First-principles data

ordered Ba0.5Ca0.5AgAs (P-3m1), -1% biaxial strain in the (11-20) plane by BEEF-vdW => cell volume per atom 26 Å^3/atom
hexagonal gallium nitride, +3% biaxial strain in the (10-10) plane by r2SCAN => cell volume per atom 12 Å^3/atom [lab value: unstrained GaN (P63mc): volume = 11.52 Å³/atom (diffraction)]
Ti2LiC (R3m) by PET-OMat-S (machine-learned potential) => formation enthalpy -0.4 eV/atom
Al2Mg6La (P4/mmm) by PBEsol+D3(BJ) (remark: doubtful) => electronic density of states near the Fermi level (within about 0.2 eV) 0.385 states/eV per atom
disilicon dinitride oxide (Si2N2O) (Cmc21), -1.5% uniaxial strain along [001] by PBEsol (remark: without LO-TO splitting) => highest-frequency Γ mode without LO–TO splitting 1059 cm^-1
ZnK2Te2 (Ibam) by PET-OMAD-S (machine-learned potential) => cell volume per atom 35 Å^3/atom
cesium nitrate (CsNO3) (Pmmn) by DD-RSH-CAM => theoretical energy band gap 9.0 eV
ordered In0.6Ga0.4P0.8Sb0.2 (R3m), -0.8% biaxial strain in the (0001) plane by PET-OMAD-S (machine-learned potential) => wavenumber of the lowest-lying optical phonon at the Brillouin zone centre (negative if imaginary) 27.12 cm^-1
LaCuOS (Cmme) by PBEsol => wavenumber of the lowest-lying optical phonon at the Brillouin zone centre (negative if imaginary) -27.24 cm^-1
Ga2TeSe (R3m) by PBEsol+D3 => wavenumber of the lowest-lying optical phonon at the Brillouin zone centre (negative if imaginary) 48.85 cm^-1
AlNi4CuP (P4/mmm) by rVV10 => electronic density of states near the Fermi level (within about 0.2 eV) 0.517 states/eV per atom
ZnAu2Ni (Fm-3m) by HSE06 => electronic density of states near the Fermi level (within about 0.2 eV) 0.342 states/eV per atom, Fermi velocity averaged over the Fermi surface 10.34 10⁵ m/s, VRH shear modulus G 24.71 GPa, Young's modulus (Voigt–Reuss–Hill average) 70.28 GPa, elastic constant C11 150.9 GPa, elastic constant C12 149.6 GPa
PdSn2 (Fm-3m) by HSE06 (remark: without LO-TO splitting) => highest-frequency Γ mode without LO–TO splitting 141 cm^-1
Pt4HfS10 (C2/m) by rVV10 => hole conductivity effective mass (directional harmonic mean) 1.051 m0, VRH shear modulus G 24.84 GPa, Young's modulus (Voigt–Reuss–Hill average) 62.87 GPa, ν_H 0.265
BeCd4S5 (I-4), at 0.5 GPa by N12 => theoretical smallest valence-to-conduction band gap at the same k-point 1.794 eV
ZnMnLa6N2 (I4/mmm), +1.2% biaxial strain in the (110) plane by MACE-MPA-0 (machine-learned potential) => cell volume per atom 25 Å^3/atom